First-principles data

Crystal	Symmetry	Case	Theory	Remark	Result	experimental value
cubic U3Si	-	-	PET-OMat-S (machine-learned potential)	-	formation energy -0.24 eV per atom	U3Si (I4/mcm): formation enthalpy = -100 kJ/mol, or -0.27 eV/atom (fluorine bomb calorimetry)
orthorhombic ordered Hg0.5Mg0.5Se0.5Te0.5	Pmn2_1	-	LDA	doubtful: it includes the strain energy of another functional's geometry	formation energy -0.63 eV per atom	-
Ir3PtPd3Al	C2/c	-	r2SCAN	-	formation energy -0.15 eV per atom	-
orthorhombic ordered Mg0.75Hg0.25Se0.5Te0.5	Amm2	-	HSE06	-	formation energy -0.97 eV per atom	-
orthorhombic ordered Mg0.25Zn0.25Hg0.5Se0.25Te0.75	Aem2	-	r2SCAN	-	volume 31.4 Å³ per atom	-
cubic Au2Ge	Fm-3m	-	HSE06	-	formation energy 0.14 eV per atom	-
tetragonal ZrPd5In	P4/mmm	-	SG4	-	formation energy -0.62 eV per atom	-
Ni3Pt4Cu	P4/mmm	at 5 GPa	r2SCAN	doubtful	volume 12.9 Å³ per atom	-
trigonal Mo3S2Te4	P3m1	at a pressure of 4.5 GPa	r2SCAN+D3(BJ)	-	volume 21.4 Å³ per atom	-
tetragonal Pt5Ni4Au	P4/mmm	-	PBEsol	-	density of states within about 0.2 eV of the Fermi level 1.388 states/eV per atom; spin polarisation near the Fermi level -37.53 %; largest spin moment on one atom 0.667 μB; magnetocrystalline anisotropy (positive for an easy axis) 0.361 meV/atom; magnetocrystalline anisotropy per volume (positive for an easy axis) 4.301 MJ/m³; orbital moment of the most magnetic element 0.017 μB	-
tetragonal TaNbN	P4/nmm	-	PET-OMat-S (machine-learned potential)	-	formation energy -0.72 eV per atom	-
trigonal ordered SnS0.25Se1.5Te0.25	P3m1	+1.5% uniaxial deformation along [11-20]	r2SCAN+D3(BJ)	-	mean transverse strain -0.469 %	-
rhombohedral Fe5Co2Ni	R3m	-	HSEsol	-	calculated band gap 0.00 eV	-
trigonal ScInPbBr6	P312	-	PBEsol	-	bulk modulus 17 GPa	-
ordered W0.5Mo0.5S1.5Se0.5	-	sheet, uniaxially strained in-plane by +1%, normal to a shortest lattice vector	GFN1-xTB (tight binding)	-	lowest optical phonon at the zone centre (negative if imaginary) 103.8 cm⁻¹	-
trigonal Na2BeSnP2	P3m1	fixed Na2BeGeP2 cell	PBEsol	-	shear modulus (Hill average) 27.79 GPa; Young's modulus (Hill average) 71.95 GPa; elastic constant C11 152.9 GPa; elastic constant C12 44.22 GPa; elastic constant C13 22.60 GPa	-
tetragonal B2CS	I-42d	-	PBEsol	-	hole mass (harmonic mean over directions) 0.334 m_e	-
rhombohedral CaTiCl6	R-3	-	HSE06	-	calculated band gap 3.37 eV	-
tetragonal BaYMn4P4	P4/mmm	at a pressure of 1.5 GPa	r2SCAN	-	net magnetic moment 0.80 μB per atom	-
HfZr4N5	I4/mmm	+2.4% biaxial strain in the (001) plane	HSE06	-	calculated band gap 0.00 eV	-
hexagonal MnGa2Al6	P-62m	under uniaxial strain of +2% in the [0001] direction, other dimensions fixed	PBEsol	-	energy relative to the unstrained cell 2.445 meV/atom; uniaxial stress, positive in tension 2.461 GPa	-
orthorhombic ordered Zn0.2Hg0.8S0.4Se0.6	Imm2	fixed CdHg4S2Se3 cell	HSE06	-	calculated smallest direct gap 0.293 eV	-
cubic TaRuFeTl	F-43m	-	HISS	doubtful	calculated band gap 1.35 eV	-
Mg2YAsO6	R3	-	LDA	-	mean electron effective mass 0.51 electron masses	-
trigonal Na3Ag3Zn2NiO6	P31m	-	revTPSS	doubtful: the average over energy may be far from the value at the Fermi level itself, and can even change the other way	density of states within about 0.4 eV of the Fermi level 0.294 states/eV per atom	-
monoclinic CaSnSb2O8	C2/m	fixed CaSnAs2O8 cell	HSEsol	-	calculated band gap 2.94 eV	-
tetragonal CrPt3	I4/mmm	↑↓↑↓ spin order	TM	-	density of states within about 0.4 eV of the Fermi level 0.976 states/eV per atom; largest spin moment on one atom 2.592 μB; energy relative to the parallel start -101.9 meV per Cr atom	CrPt3 (Pm-3m): ordered moment = 2.88 μB (for Cr, polarized neutron diffraction)
CsRb3S2	P-4m2	-	r2SCAN	-	mean electron effective mass 0.36 electron masses	-
tetragonal MoCo3Si5	I-4m2	-	r2SCAN	-	bulk modulus 202 GPa	-
trigonal Hf3SSe5	P31m	-	LDA	doubtful: the gap is so narrow that the bands may be inverted	hole mass (harmonic mean over directions) 0.389 m_e	-
orthorhombic Hf4Zr2FeAs2	Amm2	under uniaxial strain of -3% in the [010] direction, other dimensions fixed	MACE-MPA-0 (machine-learned potential)	-	energy relative to the unstrained cell 12.81 meV/atom; uniaxial stress, positive in tension -7.410 GPa	-
trigonal Hg2Zn4S3Se3	P3m1	-	MACE-MPA-0+D3(BJ) (machine-learned potential)	-	lowest optical phonon at the zone centre (negative if imaginary) 18.95 cm⁻¹	-